Rh3Ir [Pm-3m, #221]
functional: PBEsol
formation enthalpy: -0.01 eV atom⁻¹

Al4Sb3P [P-43m, #215]
functional: HSE06
formation enthalpy: -0.34 eV atom⁻¹

Mg3CdO4 [Pmm2, #25], on the lattice of Mg3ZnO4
functional: HSE06
computed smallest valence-to-conduction band gap at the same k-point: 4.091 eV

LaCoNiAs2 [I-4m2, #119], -2% uniaxial strain along [001]
functional: PBEsol
mean strain normal to the load axis: 0.663 %

K2InGaH4 [Amm2, #38]
functional: PBEsol
remark: doubtful
orientationally averaged effective hole mass (harmonic average): 0.159 m₀

NbRh2Zn [P4/mmm, #123], on the lattice of MoRh2Zn
functional: HISS
computed band gap: 0.00 eV

Sn2Be2SSe3 [P3m1, #156]
functional: r2SCAN
volume per atom: 25.2 A^3/atom

Na2LaBiS4 [P2/m, #10]
functional: PET-OMat-S (machine-learned potential)
volume per atom: 25.1 A^3/atom

LaHgSbO [P4/nmm, #129]
functional: MACE-MPA-0 (machine-learned potential)
formation enthalpy: -1.65 eV atom⁻¹

MgHg2S3 [Immm, #71], on the lattice of MgCd2S3
functional: LDA
DOS within ~0.2 eV of EF: 0.286 states/eV per atom

Mo2RhCu [P4/mmm, #123]
functional: PET-OMAD-S (machine-learned potential)
formation enthalpy: 0.06 eV atom⁻¹

Na2NiPd2 [C2/m, #12]
functional: PBEsol
computed band gap: 0.00 eV

RbLiBr2 [Immm, #71]
functional: DD-r2SCANH
computed smallest valence-to-conduction band gap at the same k-point: 7.308 eV

La6BiS12 [R-3, #148]
functional: MACE-MPA-0 (machine-learned potential)
lowest zone-centre optic mode frequency (negative when imaginary): -131.2 cm-1

L10 CoPt, +2.4% uniaxial strain along [110], other dimensions held
functional: BEEF-vdW
lowest zone-centre optic mode frequency (negative when imaginary): 134.7 cm-1

Ta2W2Mo [I4mm, #107], +2% uniaxial strain along [100]
functional: r2SCAN
lowest zone-centre optic mode frequency (negative when imaginary): 93.12 cm-1

NbWRu6Si4 [I4/mmm, #139], at 2 GPa
functional: PBEsol
remark: without LO-TO splitting
highest Γ-point phonon frequency: 423 cm-1

Ag2ScAlO4 [P-3m1], 1 + 1 superlattice
functional: r2SCAN
electron band mass: 0.51 m₀

Pb3Hf2O7 [I4/mmm, #139]
functional: HSE06
remark: without LO-TO splitting
highest Γ-point phonon frequency: 721 cm-1

Pb2MgSnTe4 [R3m], +1% biaxial strain in the (11-20) plane
functional: r2SCAN
lowest zone-centre optic mode frequency (negative when imaginary): 33.23 cm-1

InAuNiSn [P3m1, #156], +0.75% biaxial strain in the (11-20) plane
functional: optB88-vdW
remark: doubtful
strain-induced change in total energy: 0.767 meV/atom

AgGaSnO4 [I-4, #82]
functional: DD-RSH-CAM+SOC
computed band gap: 3.78 eV

β-AgMgSb
functional: PBEsol
volume per atom: 21.6 A^3/atom
experiment: AgMgSb (I-4c2): volume = 22.27 Å³/atom (diffraction)

KNaMg2As2 [P4mm, #99]
functional: HSE06
computed band gap: 1.65 eV